{"compound": "Ag8As6Ba4BiSn", "space_group": "I-42m", "method": "PET-OMat-S (machine-learned potential)", "enthalpy of formation [eV per atom]": -0.5}
{"compound": "IrMoO9Ti", "space_group": "P4mm", "method": "r2SCAN meta-GGA", "volume per atom [Å^3/atom]": 14}
{"compound": "Cd5Mg2STe6", "space_group": "Cm", "system": "[010] axis strained uniaxially by +1%", "method": "GGA-PBEsol", "volume per atom [Å^3/atom]": 32}
{"compound": "AlB2Ga2N5", "space_group": "R3m", "system": "under 3 GPa", "method": "HSE06 hybrid DFT", "computed E_gap [eV]": 4.0}
{"compound": "V15Ta", "space_group": "Cmmm", "method": "DFT-LDA", "average DOS within approximately ±0.4 eV of the Fermi level [states/eV per atom]": 1.632}
{"compound": "ZrPdPtTl", "space_group": "F-43m", "method": "PBEsol+DMFT", "largest long-lived d-shell local moment in the paramagnetic state [Bohr magnetons]": 0.018, "highest instantaneous on-site magnetic moment of the d electrons [Bohr magnetons]": 0.727, "mass enhancement m*/m": 1.008}
{"compound": "CrN4NbTi2", "space_group": "R3m", "method": "MACE-MPA-0 (machine-learned potential)", "Hill shear modulus [GPa]": 118.1, "E_Hill [GPa]": 307.7, "C11 [GPa]": 419.3, "C12 [GPa]": 177.0, "C13 [GPa]": 198.3, "C33 [GPa]": 354.6}
{"compound": "Au4Cd3Nb2", "space_group": "P-3m1", "system": "lattice fixed to that of Zr2Au4Cd3", "method": "HSEsol", "computed E_gap [eV]": 0.0}
{"compound": "Se2Sn3Te", "space_group": "P-3m1", "system": "P3m1 symmetry prior to optimization", "method": "r2SCAN+rVV10", "volume per atom [Å^3/atom]": 28}
{"compound": "rhombohedral Ba2BiO6Ta", "method": "GGA-PBEsol", "volume per atom [Å^3/atom]": 16}
{"compound": "H9Li2MgNi3", "space_group": "P-3m1", "system": "+3% biaxial (0001) strain at constant perpendicular cell length", "method": "HSE06 hybrid DFT", "average DOS within approximately ±0.4 eV of the Fermi level [states/eV per atom]": 0.113}
{"compound": "AsCr2", "space_group": "Fm-3m", "observed": "AsCr2 (P4/nmm): volume 13.64 Å³/atom (diffraction)", "method": "GGA-PBEsol", "remark": "not the ground state", "volume per atom [Å^3/atom]": 15}
{"compound": "Ag2As2AuK3", "space_group": "P2/c", "method": "r2SCAN meta-GGA", "volume per atom [Å^3/atom]": 28}
{"compound": "CaO7SrV2", "space_group": "C2", "system": "lattice fixed to that of CaCdV2O7", "method": "r2SCANh", "computed direct band gap [eV]": 4.825}
{"compound": "GeSi2Sn", "space_group": "P2/m", "system": "+1.5% (010) biaxial strain", "method": "GFN1-xTB (tight binding)", "volume per atom [Å^3/atom]": 25}
{"compound": "Y6ScInN8", "space_group": "P2/m", "method": "optB88-vdW", "average electron effective mass [m₀]": 0.24}
{"compound": "Mg2Zn3Se3Te2", "space_group": "Cm", "method": "rSCAN", "remark": "doubtful: it includes the strain energy of another functional's geometry", "enthalpy of formation [eV per atom]": -0.9}
{"compound": "Zr4TlCdC2", "space_group": "P-6m2", "method": "r2SCAN meta-GGA", "enthalpy of formation [eV per atom]": -0.7}
{"compound": "InAl2P3", "space_group": "C2/m", "system": "at 1 GPa", "method": "GGA-PBEsol", "computed direct band gap [eV]": 0.576}
{"compound": "CoSb2-type iridium pernitride", "system": "+1% [010] uniaxial strain, lateral dimensions fixed", "method": "HSE06 hybrid DFT", "mean NN distance [Å]": 1.624, "minimum first-shell coordination distance d_min of Ir [Å]": 2.042, "maximum first-shell bond length around iridium [Å]": 2.130}
{"compound": "Cl5GaH2", "space_group": "P1", "method": "rev-vdW-DF2", "volume per atom [Å^3/atom]": 23}
{"compound": "P2Rh2Y", "space_group": "P4/nmm", "method": "r2SCAN meta-GGA", "lattice parameter a [Å]": 4.100, "lattice constant c [Å]": 9.455, "density [g/cm3]": 7.453, "mean NN distance [Å]": 2.494, "minimum first-shell coordination distance d_min of P [Å]": 2.315, "maximum first-shell bond length around phosphorus [Å]": 2.438}
{"compound": "C22H12S2", "space_group": "P21", "system": "at 4 GPa", "observed": "C22H12S2 (P21): a = 6.187, b = 7.662, c = 16.21 Å (single crystal, 293 K, single-crystal X-ray diffraction, on the paper's own axes)", "method": "r2SCAN+D3(BJ)", "lattice parameter a [Å]": 5.860, "lattice parameter b [Å]": 6.739, "lattice constant c [Å]": 15.72, "density [g/cm3]": 1.823, "mean NN distance [Å]": 1.201, "minimum first-shell coordination distance d_min of C [Å]": 1.078}
{"compound": "NaRhS2", "space_group": "R3m", "method": "r2SCAN+rVV10", "computed E_gap [eV]": 1.1}
{"compound": "Al4AsBi6In3", "space_group": "R3m", "method": "GAM", "volume per atom [Å^3/atom]": 37}
{"compound": "LiYbCu2P2", "space_group": "P-3m1", "method": "GGA-PBEsol", "remark": "doubtful: two programs disagree under PBEsol", "average DOS within approximately ±0.2 eV of the Fermi level [states/eV per atom]": 1.030}
{"compound": "As2B2C2La3", "space_group": "C2/m", "method": "r2SCAN meta-GGA", "enthalpy of formation [eV per atom]": -0.7}
{"compound": "H2O3V", "space_group": "C2/c", "system": "without spin polarization", "method": "rev-vdW-DF2", "volume per atom [Å^3/atom]": 8}
{"compound": "PbPtZr", "space_group": "F-43m", "method": "PET-OMAD-S (machine-learned potential)", "volume per atom [Å^3/atom]": 22}
{"compound": "gray arsenic", "system": "+2.4% (0001) biaxial strain", "method": "PBEsol+D3(BJ)", "energy difference ΔE with respect to the unstrained lattice [meV per atom]": 12.42, "mean in-plane stress (negative in compression) [GPa]": 4.157}
{"compound": "FeIrSe3", "space_group": "Cmc21", "method": "DFT-LDA", "remark": "doubtful: it includes the strain energy of another functional's geometry", "enthalpy of formation [eV per atom]": -0.3}
{"compound": "NbWSe2Te2", "space_group": "P3m1", "system": "+1% biaxial strain in the (0001) plane", "method": "vdW-DF-cx", "remark": "doubtful: the average over energy may be far from the value at the Fermi level itself, and can even change the other way", "average DOS within approximately ±0.4 eV of the Fermi level [states/eV per atom]": 0.457}